GW (G0W0@PBE) run on Cu5 Na3 O4 (Cm) finished: computed direct band gap = 1.904 eV
HSE06@PBE run on Br1 F3 (Cmc21) finished: computed direct band gap = 4.034 eV
HSE06@PBE run on Ge1 N8 Si5 (Pm), +2.4% (010) biaxial strain finished: computed direct band gap = 5.405 eV
HSE06@PBE run on I6 Pb2 Zn1 (P3m1), lattice fixed to that of Pb2CdI6 finished: computed direct band gap = 2.314 eV
HSE06 hybrid DFT run on SnSi11 (R3) finished: computed direct band gap = 1.527 eV
B3LYP run on Al3 As1 P2 (P3m1) finished: computed direct band gap = 3.719 eV
B3LYP run on Al1 Ga1 O3 (R3m), +2% (0001) biaxial strain finished: computed direct band gap = 4.476 eV; vs measured: Al1 Ga1 O3 (alloy, R-3c): band gap = 6.45 eV (film, XPS energy-loss onset)
GW (G0W0@PBE) run on F3 Y1 (Pm-3m), input symmetry: R32, No. 155 finished: computed direct band gap = 11.24 eV
r2SCAN meta-GGA run on Al2 N5 Sc3 (R-3m), -3% (0001) biaxial strain finished: computed direct band gap = 1.427 eV
DFT (PBEsol) run on NbCoPb (F-43m), +4.5% biaxial strain in the (110) plane, other dimensions held finished: computed direct band gap = 0.893 eV
HSE06 hybrid DFT run on O2 Zr1 (I41/amd), lattice fixed to that of NbO2 finished: computed direct band gap = 5.242 eV; vs measured: unstrained O2 Zr1 (monoclinic, P21/c): smallest direct gap = 5.3 eV (electron energy loss spectroscopy)
PBE0@PBE run on Mo1 S1 Se1 (P63mc) finished: computed direct band gap = 2.783 eV
GW (G0W0@PBE) run on wurtzite ZnO (P63mc) finished: computed direct band gap = 2.139 eV; vs measured: band gap = 3.44 eV
HSE06@PBE run on Br3 Cs2 I3 Pb2 (Pmmm), P = 2 GPa finished: computed direct band gap = 1.220 eV; vs measured: Br3 Cs2 I3 Pb2 (alloy, Pnma): band gap = 2.17 eV (film, 295 K, optical absorption)
GFN1-xTB (tight binding) run on C14 Ge1 Si1 (Imm2) finished: computed direct band gap = 3.147 eV
GW (G0W0@LDA) run on rhombohedral BaTiO3 (R3m), +3% (0001) biaxial strain finished: computed direct band gap = 4.695 eV; vs measured: unstrained BaTiO3 (tetragonal, P4mm): smallest direct gap = 3.05 eV (single crystal, 298 K, from k^2 extrapolation, optical absorption edge)
GW (G0W0@PBE) run on Al4 S1 Se3 (P3m1), (0001) biaxial strain, ε∥ = +1.6%, ε⊥ = 0 finished: computed direct band gap = 3.017 eV
GW (G0W0@PBE) run on rock salt LiBr (Fm-3m) finished: computed direct band gap = 7.113 eV; vs measured: band gap = 7.6 eV (rock salt, mostly low-temperature values)
DFT (PBE) run on Al2 Ga1 Sb3 (P3m1) finished: computed direct band gap = 0.373 eV
HSEsol run on Al1 Ga1 In2 N4 (P3m1) finished: computed direct band gap = 1.541 eV
DFT-LDA run on B2 N6 Sc3 Y1 (Cm), (100) biaxial strain, ε∥ = -3%, ε⊥ = 0 finished: computed direct band gap = 2.161 eV
r2SCAN+rVV10 run on Ga2 In2 Se1 Te3 (Fmm2), +3% (100) biaxial strain finished: computed direct band gap = 0.846 eV
HSEsol run on Al2 As1 O8 P1 (I-4) finished: computed direct band gap = 6.557 eV
DFT-LDA run on zinc blende ZnS (F-43m) finished: computed direct band gap = 2.128 eV; vs measured: band gap = 3.67 eV (zinc-blende, 298 K, direct, optical absorption)